Simulation summary

HfVN2 (Imm2) / PET-OMat-S (machine-learned potential) / formation energy -1.28 eV/atom
PbHgSeTe (P3m1), lattice fixed to that of PbCdSeTe / GGA-PBE / calculated smallest direct gap 0.456 eV
Mg3Ag4In (R-3m) / vdW-DF2 / density of states within about 0.2 eV of the Fermi level 0.281 states/eV per atom
Nb3AsP2 (C2), +1.6% biaxial strain in the (100) plane / r²SCAN / strain normal to the (100) plane -0.989 %
Fe2RuPb (Fm-3m) / SevenNet-l3i5 (machine-learned potential) / volume 15.4 Å³/atom
RbCuO (I4/mmm) / PBEsol+U / volume 21.0 Å³/atom; vs experimental value: volume 22.04 Å³/atom (diffraction)
ordered W0.5Mo0.5Se1.5Te0.5, freestanding sheet, uniaxial ε = +1.5% along the shortest lattice translation / PET-OMat-S (machine-learned potential) / energy relative to the unstrained cell 2.036 meV/atom / uniaxial stress, positive in tension 1.302 N/m
Ni3Zn3Pb2 (Pmm2) / vdW-DF-cx / formation energy 0.12 eV/atom